compound & symmetry & system & theory & remark & result & expt. \\
\hline
Ga5AlPSb5 & P1 & As substituting for Sb (site 5 of 5), 1 in 10 & HISS & - & theoretical widest gap near the Fermi level 0.745 eV; theoretical gap between filled and empty levels 0.745 eV & - \\
Ga$_4$PAs$_2$Sb & P$\bar{4}$m2, no. 115 & sulfur on the arsenic site, 1 in every 8 substituted & r²SCAN & - & theoretical widest gap near the Fermi level 0.534 eV; theoretical gap between filled and empty levels 0.000 eV & - \\
SrMn$_2$F$_6$ & P$\bar{3}$1m, no. 162 & neutral interstitial fluorine, 27-site supercell & PBEsol & - & theoretical widest gap near the Fermi level 2.066 eV; theoretical gap between filled and empty levels 0.000 eV & - \\
RbLaSiC$_4$N$_8$ & I$\bar{4}$, no. 82 & neutral vacancy on the nitrogen sublattice (2-fold site), 30-site supercell & PBE0 & - & theoretical widest gap near the Fermi level 3.187 eV; theoretical gap between filled and empty levels 2.287 eV; net spin moment of the cell 1 μB; largest spin moment on one atom 0.200 μB & - \\
Ga3Al4PAs6 & Cm & neutral As vacancy (site 2 of 6), 28-atom cell & HSE06 & - & theoretical widest gap near the Fermi level 0.721 eV; theoretical gap between filled and empty levels 0.000 eV & - \\
Ga2Si2O7 & P21/c & Al substituting for Ga, 1 in 8 & evGW@r2SCAN & - & theoretical widest gap near the Fermi level 7.652 eV; theoretical gap between filled and empty levels 7.652 eV & - \\
weberite Ca$_2$Sb$_2$O$_7$ & - & phosphorus on the oxygen site (2-fold site), 1 in every 28 substituted & HISS & - & theoretical widest gap near the Fermi level 2.274 eV; theoretical gap between filled and empty levels 2.274 eV; net spin moment of the cell 1 μB; largest spin moment on one atom 0.515 μB & undoped Ca2Sb2O7 (weberite, Imma): band gap 3.9 eV \\
zinc-blende AlP & F$\bar{4}$3m, no. 216 & bromine on the phosphorus site, 12.5% Br doping & HISS & - & theoretical widest gap near the Fermi level 1.519 eV; theoretical gap between filled and empty levels 1.519 eV & undoped AlP (zincblende, F-43m): band gap 2.42 eV (300 K, indirect) \\
BaNiO3 & P63mc & point defect Ta_Ni, 1 in 6 & PBE0 & doubtful & theoretical widest gap near the Fermi level 2.306 eV & - \\
Zn$_3$GaAlN$_4$ & Cc, no. 9 & - & HSE06 & - & theoretical widest gap near the Fermi level 2.010 eV; theoretical gap between filled and empty levels 2.010 eV & - \\
BiTaO4 & Pnc2 & - & HSE06 & - & theoretical widest gap near the Fermi level 4.551 eV; theoretical gap between filled and empty levels 4.551 eV & BiTaO4 (P-1): band gap 3.06 eV (powder, UV-vis diffuse reflectance) \\
Mg$_3$Al$_2$GeO$_8$ & Cm, no. 8 & neutral antisite aluminum on the magnesium sublattice (site 3 of 3), 28-site supercell & r²SCAN & - & theoretical widest gap near the Fermi level 3.072 eV; theoretical gap between filled and empty levels 0.000 eV & - \\